Computed values

Task: estimate the r2SCAN result for Ti4SnSiN2 in P-6m2, No. 187.
Answer: lattice parameter a 3.048 Å and lattice constant c 13.20 Å

Q: What does r2SCAN give for a Mg-on-Bi substitution (Mg_Bi) in Sr-Pd-Bi compound SrPd2Bi in R-3m, No. 166 (1 in 8)?
A: The lattice parameter a is 4.724 Å, the lattice constant c is 15.44 Å, the average nearest-neighbor distance at the 6-coordinate dopant site is 2.688 Å and the relative change in volume per atom is -0.774 %.

Q: What does HSE06 give for As substituting for Se in Bi2S2Se in Immm (20% As) (remark: doubtful: the cells may differ in a second way, such as a distortion that only some of them made, so their differences needn't come from the stated change)?
A: The lattice parameter a is 4.173 Å, the cell length b is 5.601 Å, the lattice constant c is 13.07 Å, the average nearest-neighbor distance at the 4-coordinate dopant site is 2.980 Å and the relative change in volume per atom is 2.029 %.

Q: What does HSE06 give for a Bi-on-Nb substitution (Bi_Nb) (site 1 of 2) in Nb2GeO6 in Cc, No. 9 (12.5% Bi)?
A: The lattice parameter a is 16.93 Å, the cell length b is 4.887 Å, the lattice constant c is 5.590 Å, the average nearest-neighbor distance at the 6-coordinate dopant site is 2.080 Å and the relative change in volume per atom is 1.301 %.

Task: estimate the HSE06 result for cadmium metastannate in R3c, No. 161.
Answer: lattice parameter a 5.515 Å, lattice constant c 14.06 Å, volumetric mass density 7.510 g/cm³, mean nearest-neighbour distance 2.077 Å and mean separation ⟨d⟩ between cadmium and its 3 closest neighbors 2.205 Å
Experimentally, CdSnO3 (perovskite type, Pnma) has a density of 7.615 g/cm³ (X-ray cell volume).

Task: estimate the r2SCAN result for InGaTeS5 in P1, No. 1 (remark: doubtful: two programs disagree under PBEsol).
Answer: lattice parameter a 6.550 Å, lattice constant c 6.883 Å and mean separation ⟨d⟩ between gallium and its 4 closest neighbors 2.288 Å

Task: estimate the r2SCAN result for a Ge-on-Al substitution (Ge_Al) in W-Cr-Fe-Al compound WCrFeAl in F-43m, No. 216 (1 in 8) (remark: doubtful: the cells may be in different spin or electronic states, so their differences needn't come from the stated change).
Answer: lattice parameter a 5.898 Å, average nearest-neighbor distance at the 8-coordinate dopant site 2.565 Å and relative change in volume per atom 0.359 %

Q: What does r2SCAN give for a Hf-on-Sc substitution (Hf_Sc) in half-Heusler ScNiSb in F-43m, No. 216 (25% Hf)?
A: The lattice parameter a is 6.078 Å, the average nearest-neighbor distance at the 4-coordinate dopant site is 2.589 Å and the relative change in volume per atom is -0.293 %.

Task: estimate the r2SCAN result for Ga3AlPAs3 in Pmm2, No. 25.
Answer: lattice parameter a 3.972 Å, cell length b 7.943 Å and lattice constant c 5.616 Å

Task: estimate the r2SCAN+rVV10 result for a Ta-on-Sb substitution (Ta_Sb) (5-fold site) in stibnite antimony sulfide in Pnma, No. 62 (1 in 16).
Answer: lattice parameter a 11.46 Å, cell length b 3.887 Å, lattice constant c 11.16 Å, average nearest-neighbor distance at the 5-coordinate dopant site 2.437 Å and relative change in volume per atom 0.736 %

Task: estimate the r2SCAN result for the W-Pd compound WPd3 in Pmmn, No. 59.
Answer: lattice parameter a 4.552 Å, cell length b 5.403 Å, lattice constant c 4.814 Å, volumetric mass density 14.11 g/cm³, mean nearest-neighbour distance 2.702 Å and shortest interatomic distance 2.701 Å

Q: What does HSE06 give for CsTlCdTiO4 in I-4, No. 82?
A: The lattice parameter a is 6.086 Å, the lattice constant c is 8.360 Å, the volumetric mass density is 6.023 g/cm³, the mean nearest-neighbour distance is 2.145 Å, the mean separation ⟨d⟩ between cesium and its 4 closest neighbors is 3.055 Å and the mean separation ⟨d⟩ between thallium and its 4 closest neighbors is 2.817 Å.

Q: What does r2SCAN give for a Ga-on-Ge substitution (Ga_Ge) in Hf2Ge (hafnium germanide) in I4/mcm, No. 140 (1 in 8)?
A: The lattice parameter a is 6.617 Å, the lattice constant c is 5.273 Å, the average nearest-neighbor distance at the 10-coordinate dopant site is 2.787 Å and the relative change in volume per atom is 0.265 %.

Q: What does r2SCAN give for Sb substituting for Ca in cubic CaSiO3 perovskite in Pm-3m (1 in 8)?
A: The lattice parameter a is 3.591 Å and the relative change in volume per atom is 1.664 %.

Q: What does r2SCAN give for a Ga-on-Zn substitution (Ga_Zn) in Ba-Zn-Sn compound BaZnSn in P63/mmc, No. 194 (1 in 8)?
A: The lattice parameter a is 4.668 Å, the lattice constant c is 10.09 Å, the average nearest-neighbor distance at the 3-coordinate dopant site is 2.724 Å and the relative change in volume per atom is 0.087 %.

Task: estimate the r2SCAN result for the Ru-Cu-Al compound RuCu2Al6 in P-3m1, No. 164.
Answer: lattice parameter a 4.040 Å, lattice constant c 10.25 Å, volumetric mass density 4.472 g/cm³, mean nearest-neighbour distance 2.486 Å and shortest interatomic distance 2.460 Å

Task: estimate the r2SCAN result for a Nb-on-Ta substitution (Nb_Ta) in Ta-Mo compound Ta2Mo9 in P-1, No. 2 (1 in 6).
Answer: lattice parameter a 3.175 Å, cell length b 7.098 Å, lattice constant c 8.247 Å, average nearest-neighbor distance at the 8-coordinate dopant site 2.775 Å and relative change in volume per atom 0.022 %

Task: estimate the r2SCAN result for an Ag-on-Au substitution (Ag_Au) in Ca-Au-Zn-Ga compound CaAu2Zn2Ga2 in R-3m, No. 166 (12.5% Ag).
Answer: lattice parameter a 4.373 Å, lattice constant c 24.42 Å, average nearest-neighbor distance at the 7-coordinate dopant site 2.652 Å and relative change in volume per atom 0.104 %

Task: estimate the HSE06 result for Cd5Se2Te3 in Imm2, No. 44.
Answer: lattice parameter a 4.526 Å, cell length b 22.62 Å, lattice constant c 6.383 Å, volumetric mass density 5.605 g/cm³, mean nearest-neighbour distance 2.718 Å and shortest interatomic distance 2.660 Å

Task: estimate the r2SCAN result for a Rh-on-Sn substitution (Rh_Sn) in strontium stannate in Imma, No. 74 (25% Rh).
Answer: lattice parameter a 5.684 Å, cell length b 7.977 Å, lattice constant c 5.732 Å, average nearest-neighbor distance at the 6-coordinate dopant site 2.014 Å and relative change in volume per atom -2.023 %

Task: estimate the r2SCAN+D3(BJ) result for a Sb-on-Si substitution (Sb_Si) in SiSSe in Cmmm, No. 65 (1 in 8).
Answer: lattice parameter a 8.495 Å, cell length b 10.10 Å, lattice constant c 3.591 Å, average nearest-neighbor distance at the 4-coordinate dopant site 2.555 Å and relative change in volume per atom 3.747 %

Task: estimate the HSE06 result for a Ta-on-W substitution (Ta_W) (5-fold site) in La2W2O9 (lanthanum tungsten oxide) in P-1, No. 2 (1 in 4).
Answer: lattice parameter a 7.041 Å, cell length b 7.453 Å, lattice constant c 7.265 Å, average nearest-neighbor distance at the 5-coordinate dopant site 1.919 Å and relative change in volume per atom 0.823 %

Task: estimate the PBEsol result for RbFeS2 (rubidium iron sulfide) in C2/c, No. 15.
Answer: lattice parameter a 7.043 Å, cell length b 11.42 Å, lattice constant c 5.131 Å, volumetric mass density 3.548 g/cm³, mean nearest-neighbour distance 2.428 Å and angle β between the conventional lattice vectors a and c 111.2 degrees
As measured, it has a = 7.223, b = 11.725, c = 5.43 Å (diffraction, on the paper's own axes) and a density of 3.21 g/cm³ (X-ray density, X-ray diffraction).

Q: What does r2SCAN give for a Co-on-Os substitution (Co_Os) in CsK2OsO4 (cesium potassium osmium oxide) in I-4m2, No. 119 (1 in 4)?
A: The lattice parameter a is 6.299 Å, the lattice constant c is 8.288 Å, the average nearest-neighbor distance at the 4-coordinate dopant site is 1.792 Å and the relative change in volume per atom is 3.470 %.

Task: estimate the r2SCAN result for a La-on-Sr substitution (La_Sr) in SrCaGe (strontium calcium germanide) in P31m, No. 157 (1 in 9).
Answer: lattice parameter a 8.087 Å, lattice constant c 4.840 Å, average nearest-neighbor distance at the 15-coordinate dopant site 3.729 Å and relative change in volume per atom -0.659 %

Task: estimate the r2SCAN result for the Ru-Rh compound Ru15Rh in Amm2, No. 38.
Answer: lattice parameter a 2.704 Å, cell length b 8.525 Å and lattice constant c 18.75 Å

Task: estimate the PBEsol result for Ti3InN (titanium indium nitride) in R-3m, No. 166.
Answer: lattice parameter a 5.871 Å, lattice constant c 7.186 Å, volumetric mass density 6.326 g/cm³, mean nearest-neighbour distance 2.247 Å and mean separation ⟨d⟩ between indium and its 12 closest neighbors 2.935 Å
In the lab, Ti3InN (cubic, Pm-3m) shows a density of 6.15 g/cm³ (X-ray density).

Task: estimate the r2SCAN result for a Zn-on-Ga substitution (Zn_Ga) (site 2 of 8) in Ga8PAs7 in Cm, No. 8 (1 in 16).
Answer: lattice parameter a 26.19 Å, cell length b 3.974 Å, lattice constant c 6.903 Å, average nearest-neighbor distance at the 4-coordinate dopant site 2.426 Å and relative change in volume per atom -0.237 %

Q: What does r2SCAN give for YZrAs in P4/nmm?
A: The lattice parameter a is 4.122 Å, the lattice constant c is 7.907 Å, the volumetric mass density is 6.306 g/cm³, the mean nearest-neighbour distance is 2.947 Å and the shortest interatomic distance is 2.914 Å.

Q: What does r2SCAN+D3(BJ) give for a Si-on-Al substitution (Si_Al) (site 1 of 3) in InGa4Al3Se8 (indium gallium aluminum selenide) in P3m1, No. 156 (1 in 12)?
A: The lattice parameter a is 3.783 Å, the lattice constant c is 32.55 Å, the average nearest-neighbor distance at the 4-coordinate dopant site is 2.425 Å and the relative change in volume per atom is -0.164 %.

Q: What does PBEsol give for an O-on-P substitution (O_P) (site 1 of 2) in Ga2PAs in Cm, No. 8 (under +2% of biaxial strain in the (010) plane ({110} on the underlying cubic axes), 25% O)?
A: The lattice parameter a is 13.26 Å, the cell length b is 3.801 Å, the lattice constant c is 6.930 Å, the average nearest-neighbor distance at the 4-coordinate dopant site is 2.183 Å and the relative change in volume per atom is -2.145 %.

Task: estimate the PBEsol result for tetrataenite (NiFe).
Answer: lattice parameter a 2.476 Å, lattice constant c 3.542 Å, volumetric mass density 8.757 g/cm³, mean nearest-neighbour distance 2.476 Å and shortest interatomic distance 2.476 Å
As measured, it has a = 2.533, c = 3.582 Å (tetrataenite, tetraauricupride type, primitive tetragonal cell, Z=1). As measured, NiFe (tetrataenite, P4/mmm) has a density of 8.28 g/cm³.